[MGGAC] Sc3Sn3Si2 (P-62m): near-Fermi-level density of states (DOS, window half-width ≈ 0.2 eV) = 0.533 states/eV per atom
[DFT-LDA] MnSe2 (P-3m1), spins up-up-down: maximum site-projected spin moment = 2.603 μB, energy relative to the ferromagnetically initialized state = 14.38 meV per Mn atom [measured: MnSe2 (cubic, Pa-3): ordered moment 5 μB (for Mn, 4.2 K)]
[r2SCAN meta-GGA] strontium calcium orthosilicate (SrCaSiO4) (Cmcm): formation energy from the elements = -3.13 eV atom⁻¹
[vdW-DF] HfTi2PdNi3As4 (Pm): near-Fermi-level density of states (DOS, window half-width ≈ 0.4 eV) = 0.402 states/eV per atom
[TM] Fe2InSi (P4/mmm), spins ferromagnetic: formation energy from the elements = -0.13 eV atom⁻¹
[HISS] Sc2C (P-3m1), at 16 GPa: V/N = 15.6 Å³/atom
[PBEsol+DMFT] BaRhIrSi2 (I-4m2): maximum PM-phase persistent d-shell moment = 0.000 μB, max. instantaneous d moment = 1.135 μB, quasiparticle mass enhancement = 1.015
[HSE06 hybrid DFT] hexagonal delafossite ScCuO2, [0001] axis strained uniaxially by -0.75%: computed Eg (direct) = 3.795 eV, strain energy = 0.730 meV per atom, longitudinal stress in uniaxial tension (+) or compression (−) = -2.413 GPa [measured: unstrained ScCuO2 (3-layer polytype, R-3m): optical gap 3.88 eV (powder, UV-vis absorption spectra)]